α-CaF2, ε_biax = -1% in the (111) plane
functional: HSE06@PBE
calculated lowest direct bandgap: 10.19 eV
experiment: unstrained CaF2 (Fm-3m): smallest direct gap = 12.1 eV (far-UV reflectance)

wurtzite CdS (space group P6_3mc, no. 186), +2% biaxial strain in (0001), no Poisson relaxation
functional: GLLB-SC
calculated lowest direct bandgap: 2.370 eV
experiment: unstrained CdS (P63mc): band gap = 2.42 eV (bulk)

Zn3SSe2 (space group I-4m2), -2% uniaxial strain along [001]
functional: PBE0@PBE
calculated lowest direct bandgap: 3.326 eV

HfZrO4 (space group P-4m2, no. 115), under uniaxial strain of -3% in the [001] direction
functional: GW (G0W0 from LDA)
calculated lowest direct bandgap: 5.830 eV

HgZnSe2 (space group P3m1, no. 156)
functional: HSE06 hybrid DFT
calculated lowest direct bandgap: 0.621 eV

orthorhombic Bi2Se3
functional: PBEsol+D3(BJ)
calculated lowest direct bandgap: 0.868 eV
experiment: Bi2Se3 (tetradymite, R-3m): band gap = 0.27 eV (298 K)

InGaAlP3 (space group Cm), -4.5% uniaxial strain along [010]
functional: HSE06@PBE
calculated lowest direct bandgap: 2.015 eV

HfO2 (space group P42/nmc), +4.5% shear strain between [100] and [001]
functional: HSE06@PBE
calculated lowest direct bandgap: 6.621 eV
experiment: unstrained HfO2 (phase not stated): smallest direct gap = 5.9 eV

TiSiC2 (space group R3m)
functional: PBE0
calculated lowest direct bandgap: 2.906 eV

wurtzite MgS (space group P6_3mc, no. 186)
functional: HSE06 hybrid DFT
calculated lowest direct bandgap: 4.555 eV

TlSe-type InGaSe2 (space group I4/mcm), +1.5% biaxial strain in the (110) plane, other dimensions held
functional: r2SCAN meta-GGA
remark: doubtful: the gap is so narrow that the bands may be crossed or inverted
calculated lowest direct bandgap: 0.173 eV

Rb2FBr (space group P4/mbm, no. 127), 4 GPa
functional: HSE06@PBE
calculated lowest direct bandgap: 5.417 eV